First-principles data

Q: What does vdW-DF2 give for an In dopant on a Co site (In_Co) in AlFeCo2 (space group Fm-3m, no. 225) (1 of 16 replaced) (remark: doubtful)?
A: The electronic DOS in a window of about ±0.4 eV centered on the Fermi energy is 0.724 states/eV per atom.

Q: What does PET-OMAD-S (machine-learned potential) give for a neutral Sn vacancy (V_Sn) in a sheet of Sn2NbS6 (36-site supercell, all Δμ = 0 relative to the elemental phases)?
A: The formation energy E_f is 3.52 eV.

Task: estimate the HSE result for ordered CsI0.5Br1.5 (space group Cm, no. 8).
Answer: isotropic shear modulus μ (Hill approximation) 2.34 GPa, Young's modulus (Voigt–Reuss–Hill average) 6.28 GPa, polycrystalline Poisson's ratio ν (Hill average) 0.344, polycrystalline longitudinal sound velocity 1.704 km/s, transverse acoustic velocity vT in polycrystalline form 0.830 km/s and Debye temperature from elastic constants 74.57 K

Task: estimate the DD-r2SCANH result for a neutral O vacancy (V_O) (site 1 of 3) in gadolinium disilicate (space group C2/m, no. 12) (33-atom simulation cell).
Answer: calculated maximum bandgap in the neighbourhood of the Fermi energy 6.425 eV, calculated energy separation between the highest filled and lowest empty states 6.425 eV, total spin magnetic moment of the cell 42 Bohr magnetons and maximum site-projected spin moment 6.957 Bohr magnetons

Q: What does TM give for KAgReBr6 (space group P312) (remark: doubtful: it includes the strain energy of another functional's geometry)?
A: The heat of formation is -0.74 eV atom⁻¹.

Q: What does AK13 give for Pb substituting for Y (site 2 of 3) in Y3Sc2InN6 (space group Cm) (1 in 6)?
A: The calculated energy separation between the highest filled and lowest empty states is 0.000 eV.

Task: estimate the r²SCAN result for GaAlP2 (space group C2).
Answer: length of lattice vector a 7.734 Å, b 21.84 Å and lattice parameter c 5.468 Å

Q: What does HSE give for Bi substituting for Te in AgGaSTe (space group I212121) (1 in 8)?
A: The calculated maximum bandgap in the neighbourhood of the Fermi energy is 0.607 eV and the calculated energy separation between the highest filled and lowest empty states is 0.000 eV.

Q: What does optB88-vdW give for Si4CSn3 (space group Cm, no. 8)?
A: The calculated energy band gap is 0.00 eV.

Q: What does GGA-PBEsol give for the (100) surface of ordered In0.5Al0.5S (space group C2, no. 5) (t_film = 20.0 Å)?
A: The IP is 4.65 eV.

Task: estimate the HSE result for a thin film exposing the (001) face of RhLa3Se2 (with a thickness of about 9 Å, orientation given in the ordered crystal's own axes).
Answer: calculated energy band gap 0.00 eV

Task: estimate the PET-MAD-S 1.6 (machine-learned potential) result for thorium nitride chloride (space group P4/nmm, no. 129).
Answer: heat of formation -2.48 eV atom⁻¹

Q: What does GGA-PBEsol give for the (110) surface of Heusler GaFe2Ti (t_film = 4.1 Å) (remark: doubtful)?
A: The electronic DOS in a window of about ±0.2 eV centered on the Fermi energy is 1.050 states/eV per atom, the degree of spin polarisation around EF is -62.58 % and the maximum site-projected spin moment is 1.609 Bohr magnetons.

Q: What does SOGGA give for a Re dopant on a Mo site (Re_Mo) in AlMo2TiC2 MAX phase (1 of 16 replaced)?
A: The electronic DOS in a window of about ±0.4 eV centered on the Fermi energy is 0.445 states/eV per atom.

Task: estimate the PBEsol+SOC result for Pt2Si (space group I4/mmm).
Answer: electronic DOS in a window of about ±0.4 eV centered on the Fermi energy 0.291 states/eV per atom

Task: estimate the r²SCAN result for a (10-10) film of Pd2AuCuSn4 (about 11 Å thick).
Answer: electronic DOS in a window of about ±0.2 eV centered on the Fermi energy 0.480 states/eV per atom

Q: What does HISS give for a neutral Cu vacancy (V_Cu) in Cu2SiSe4 (space group I-42m, no. 121) (35-atom simulation cell)?
A: The electronic DOS in a window of about ±0.4 eV centered on the Fermi energy is 0.615 states/eV per atom.

Q: What does GGA-PBEsol give for the (010) surface of Sn2Au3Pd2 (space group C2/m, no. 12) (t_film = 7.0 Å)?
A: The surface energy γ is 1.14 J m-2.

Task: estimate the GGA-PBEsol result for the (001) surface of In2AuPd8 (space group Immm, no. 71) (t_film = 12.0 Å).
Answer: work function 4.83 eV

Q: What does r2SCAN+SOC give for MgLa2Zn4Si3 (space group P-4m2)?
A: The electronic DOS in a window of about ±0.4 eV centered on the Fermi energy is 0.297 states/eV per atom.

Task: estimate the HSE result for HfMnF6 (space group R-3, no. 148).
Answer: calculated maximum bandgap in the neighbourhood of the Fermi energy 5.934 eV, calculated energy separation between the highest filled and lowest empty states 5.934 eV and maximum site-projected spin moment 4.492 Bohr magnetons

Q: What does HSE12s give for PdTa2S6 (space group C2/m, no. 12) (remark: doubtful)?
A: The calculated energy band gap is 0.40 eV.
Experimentally, PdTa2S6 (C2/m) has a band gap of 0.82 eV (nanostructure, 3 layers).

Q: What does r²SCAN give for CuGa2S3I (space group P1)?
A: The me* is 0.23 m₀.

Q: What does DFT-LDA give for the (10-10) surface of Sn2Al3CoY3 (space group P-62m, no. 189) (t_film = 18.6 Å)?
A: The work function is 3.76 eV.

Q: What does r2SCAN+SOC give for S substituting for Se in Hf4AlC2Se (space group P-6m2) (1 in 4)?
A: The electronic DOS in a window of about ±0.4 eV centered on the Fermi energy is 0.231 states/eV per atom.

Q: What does HSE give for a Fe dopant on an Al site (Fe_Al) (next to 8 Al and 4 W) in Al10CuPtW4 (space group I4/mmm, no. 139) (x_Fe = 5%)?
A: The electronic DOS in a window of about ±0.4 eV centered on the Fermi energy is 0.200 states/eV per atom, the degree of spin polarisation around EF is -30.46 %, the total spin magnetic moment of the cell is 5.781 Bohr magnetons and the maximum site-projected spin moment is 3.419 Bohr magnetons.

Task: estimate the DD-r2SCANH result for LaTaO4 (space group Cmc21).
Answer: calculated maximum bandgap in the neighbourhood of the Fermi energy 5.725 eV and calculated energy separation between the highest filled and lowest empty states 5.725 eV

Q: What does HSE give for a (001) film of RhPt2 (about 12 Å thick, with Ir for the outermost Pt)?
A: The calculated energy band gap is 0.00 eV.

Task: estimate the r2SCAN+SOC result for neutral interstitial Zr (Zr_i) in In3Zr5 (space group P6_3/mcm, no. 193) (32-atom simulation cell).
Answer: electronic DOS in a window of about ±0.4 eV centered on the Fermi energy 0.938 states/eV per atom

Task: estimate the r²SCAN result for a neutral Hg vacancy (V_Hg) in ordered Cd0.25Hg0.25Zn0.5Se (space group P-42m, no. 111) (32-site supercell, all Δμ = 0 relative to the elemental phases) (remark: doubtful: it includes the strain energy of another functional's geometry).
Answer: formation energy E_f 2.29 eV

Q: What does GGA-PBEsol give for SnAg2 (space group I4/mmm, no. 139)?
A: The calculated energy band gap is 0.00 eV.

Task: estimate the HISS result for PtIn2 (space group Fm-3m).
Answer: electronic DOS in a window of about ±0.4 eV centered on the Fermi energy 0.354 states/eV per atom